GeSiO4 in No. 113, (100) surface, d_slab = 6.5 Å; DFT-r2SCAN; ionisation energy 8.93 eV
Sn4S2TeSe, two-dimensional crystal; DFT-r2SCAN; ionisation energy 4.23 eV
rutile titanium(IV) oxide in No. 136, (001) surface, d_slab = 8.9 Å; DFT-PBEsol; ionisation energy 6.43 eV; vs measured: ionisation energy 7.57 eV (single crystal, (001) face, UPS work function plus XPS valence-band edge)
SnSi2 in No. 44, (010) surface, d_slab = 6.2 Å, hydrogen termination; HSE06@PBE; ionisation energy 5.16 eV